DFT results

| Formula | Symmetry | Case | Method | Remark | Result | observed |
|---|---|---|---|---|---|---|
| Ti5RuAl10 | No. 99 | - | r2SCAN | - | length of lattice vector a 3.894 angstrom; c-axis length 16.30 angstrom | - |
| Pb2CdS2Se | No. 164 | - | PBEsol | - | length of lattice vector a 4.102 angstrom; c-axis length 10.04 angstrom | - |
| MoSTe | Pm | Bi substituting for Te (site 2 of 4), 12.5% Bi | r²SCAN+D3(BJ) | - | length of lattice vector a 6.067 angstrom; b 3.295 angstrom; c-axis length 13.18 angstrom; doped-site bond distance d_avg, averaged over the 3 nearest neighbours 2.854 angstrom; relative variation of the volume per atom -0.322 % | - |
| ScAl3C3 | No. 194 | - | PBEsol | - | length of lattice vector a 3.345 angstrom; c-axis length 16.64 angstrom | a = 3.355, c = 16.776 Å (diffraction) |
| ordered InSb0.75As0.25 | No. 215 | N(As), substitution level 1/4 | PBE | - | length of lattice vector a 6.448 angstrom; doped-site bond distance d_avg, averaged over the 4 nearest neighbours 2.283 angstrom; relative variation of the volume per atom -3.629 % | - |
| MgSnGeO5 | Amm2 | N substituting for O (site 6 of 6), 1 in 30 | r2SCAN | - | length of lattice vector a 10.02 angstrom; b 3.802 angstrom; c-axis length 10.01 angstrom; doped-site bond distance d_avg, averaged over the 3 nearest neighbours 2.032 angstrom; relative variation of the volume per atom 0.954 % | - |
| cubic strontium titanium oxide | No. 221 | La(Sr), substitution level 1/8 | r2SCAN | - | length of lattice vector a 3.916 angstrom; doped-site bond distance d_avg, averaged over the 12 nearest neighbours 2.724 angstrom; relative variation of the volume per atom 0.238 % | - |
| MgZnO2 | P3m1 | - | PBEsol | - | length of lattice vector a 3.265 angstrom; c-axis length 5.124 angstrom | - |
| hexagonal yttrium oxide sulfide | - | - | PBEsol | - | length of lattice vector a 3.756 angstrom; c-axis length 6.526 angstrom; mass density 5.037 g/cm³; mean NN distance 2.364 angstrom; shortest interatomic distance 2.243 angstrom | a = 3.79, c = 6.596 Å, density = 4.86 g/cm³ |
| ordered TiGa0.25Al0.75 | No. 47 | - | PBE | - | length of lattice vector a 2.825 angstrom; b 5.639 angstrom; c-axis length 8.088 angstrom; mass density 4.410 g/cm³; mean NN distance 2.817 angstrom; mean Ti–neighbor distance (12 nearest neighbors) 2.835 angstrom | - |
| CuTe2Br | - | sheet | PBE | doubtful | length of lattice vector a 5.288 angstrom | - |
| Ga4Al2N3As3 | No. 156 | In(Ga) (site 3 of 4), substitution level 1/12 | r2SCAN | - | length of lattice vector a 3.613 angstrom; c-axis length 17.60 angstrom; doped-site bond distance d_avg, averaged over the 4 nearest neighbours 2.290 angstrom; relative variation of the volume per atom 1.291 % | - |
| ordered HfS0.25Se1.75 | No. 1 | - | PBE+D3(BJ) | - | length of lattice vector a 3.707 angstrom; b 6.418 angstrom; c-axis length 12.64 angstrom | - |
| PtNiSi2 | No. 99 | - | PBEsol | - | length of lattice vector a 3.266 angstrom; c-axis length 4.847 angstrom; mass density 9.954 g/cm³; mean NN distance 2.350 angstrom; shortest interatomic distance 2.300 angstrom | - |
| Co2FeSi | Fm-3m | Mn substituting for Fe, 1 in 8 | PBEsol | - | length of lattice vector a 5.553 angstrom; doped-site bond distance d_avg, averaged over the 8 nearest neighbours 2.424 angstrom; relative variation of the volume per atom 0.222 % | - |
| alpha-MnTe | P63/mmc | - | PBE | - | length of lattice vector a 4.101 angstrom; c-axis length 6.445 angstrom | a = 4.132, c = 6.712 Å (NiAs type) |